First-principles data

wurtzite-structure GaN with an overall cation-site Sc fraction of 16.7% and the dopants filling adjacent cation layers along c in turn, stress-free, Ga40Sc8N48 cell; r²SCAN+rVV10; cell parameter a: 3.227 Å; unit-cell parameter c: 5.230 Å
wurtzite Al0.67Sc0.33N co-doped with Zn (4.17% of cation sites) and Ti (4.17% of cation sites), stress-free, one quasi-random Al28Sc16Ti2Zn2N48 cell; r2SCAN meta-GGA (remark: not checked against measurements); cell parameter a: 3.281 Å; unit-cell parameter c: 5.017 Å
wurtzite Al0.67Sc0.33N with 8.33% Ga on the cation sublattice, (0001) film at -1% biaxial strain, one quasi-random Al28Sc16Ga4N48 cell; DFT (PBEsol) (remark: not checked against measurements); cell parameter a: 3.238 Å; unit-cell parameter c: 5.072 Å
W2CoB2 (space group Immm); DFT (PBEsol); unit-cell edge length a: 3.1613 Å; cell length b: 4.5263 Å; c-axis length: 7.0481 Å; vs observed: a = 3.177 Å (quoted experimental cell, on the paper's own axes)